Computed values

Compound; Symmetry; System; Functional; Remark; Result; lab value
MgAuCd₂; I4/mmm, #139; -; r2SCAN meta-GGA; -; calculated energy gap 0.00 eV; -
(0001)-oriented Bi₃InTe₆ surface; R3m, #160; -; band alignment in G0W0 (on r2SCAN's bands); from the mean of two unlike faces; "ionisation energy of the most stable surface (G₀W₀) 5.79 eV; G0W0 electron affinity 5.25 eV"; -
Cu₂SnSeS₂; Cc, #9; -; r2SCAN meta-GGA; -; net magnetization 0.00 μ_B/atom; -
Fe₂Al; P3̄m1, #164; -; r2SCAN meta-GGA; -; "site magnetic moment (max.) 2.55 Bohr magnetons; magnetization 1.51 T; magnitude of the spin polarization at the Fermi level 16 %; E(lowest non-FM order) − E(FM) 111 meV per magnetic atom"; -
BaTi₂O₅; C2, #5; -; r2SCAN meta-GGA; -; "electron polaron level depth (E_CBM − ε_pol) 0.89 eV; self-trapping energy EST for electrons 0.25 eV; depth of the self-trapped electron level on Ti 0.89 eV"; -
(105)-oriented Sc₃GeSe₂ surface; Immm, #71; -; r2SCAN meta-GGA; -; workfunction 3.28 eV; -
(112)-oriented Hf₂Ge surface; I4/mcm, #140; -; RPBE; -; RPBE molecular adsorption energy of H₂O -0.68 eV; -
β-Ca₃Al₂N₄; -; neutral N vacancy (V_{N}), N-rich conditions; r2SCAN meta-GGA; -; defect formation enthalpy ΔHf 4.80 eV; -
ZnBe₂Se₃; Cc, #9; -; HSE06 hybrid DFT; -; calculated minimum direct energy gap 3.83 eV; -
GaO; Imm2, #44; neutral Ga vacancy (V_{Ga}), Ga-rich conditions; r2SCAN meta-GGA; -; defect formation enthalpy ΔHf 5.18 eV; -
Ni7PdS16; R-3; -; r2SCAN meta-GGA; -; formation enthalpy -0.39 eV/atom; -
Al₂AsP; P4̄m2, #115; F interstitial defect (Fᵢ); the study of a defect (r2SCAN, against HSE06's band edges); -; "energy of formation of the defect with the Fermi energy at the gap centre, in the growth limit that favours it 1.89 eV; formation energy of the interstitial with the Fermi level at midgap, referenced to the pure element -2.85 eV"; -
ST12 Ge; -; -; HSE06 hybrid DFT; -; "valence band complexity factor Nv*K* from HSE06 12.7; minimum effective mass of holes over all directions at the HSE06 level 0.22 m_e; maximum effective mass of holes over all directions with the HSE06 hybrid functional 0.72 m_e; min[E_VB1(k) − E_VB2(k)] for the top two valence bands near the VBM (HSE06) 0.04 eV; assured hole Fermi surface complexity factor (HSE06) 12.7; assured hole density-of-states effective mass (HSE06) 1.59 m_e"; -
ZrSnTe₄; Cmc2₁, #36; -; r2SCAN+rVV10; -; net magnetization 0.00 μ_B/atom; -
Mo₆Co₇ mu phase; -; -; r2SCAN meta-GGA; -; "volumetric mass density 9.84 g/cm³; decomposition energy ΔEd (compound minus competing phases) 82 meV atom⁻¹; cohesive energy 5.04 eV/atom; DOS at the Fermi level 0.86 per eV per atom"; -
TlIn₅S₆; P2₁/m, #11; -; r2SCAN meta-GGA; -; B0 37 GPa; -
HfTi₂N₄; Cmcm, #63; temperature: 1600; PET-MAD; -; spread in axial thermal expansivity (largest minus smallest) from 300 to 1600 K, by molecular dynamics with a foundation-model potential 5.4 ppm/K; -
Ag₃SbS₄; Pmn2₁, #31; Na interstitial defect (Naᵢ); the study of a defect (r2SCAN, against HSE06's band edges); -; "energy of formation of the defect with the Fermi energy at the gap centre, in the growth limit that favours it 0.62 eV; formation energy of the interstitial with the Fermi level at midgap, referenced to the pure element -1.79 eV"; -
(0001)-oriented Ta₃GaC₂ surface; P6₃/mmc, #194; -; r2SCAN meta-GGA; -; surface formation energy 2.56 J m⁻²; -
YIrSi; Pnma; (102) surface; r2SCAN+rVV10; -; surface formation energy 1.84 J m⁻²; -
CaFeF₅; P2₁/c, #14; -; r2SCAN+U; -; net magnetization 0.00 μ_B/atom; -
MgCoAs₂O₇; P1, #1; -; r2SCAN+U; -; B0 111 GPa; -
(102)-oriented KAg₂Te₂ surface; I4/mmm, #139; -; r2SCAN+rVV10; -; surface formation energy 0.40 J m⁻²; -
half-Heusler ScPdSb; F4̄3m, #216; -; HSE06 hybrid DFT; -; "calculated minimum direct energy gap 1.42 eV; calculated band-gap energy (incl. SOC) 0.39 eV"; band gap = 0.23 eV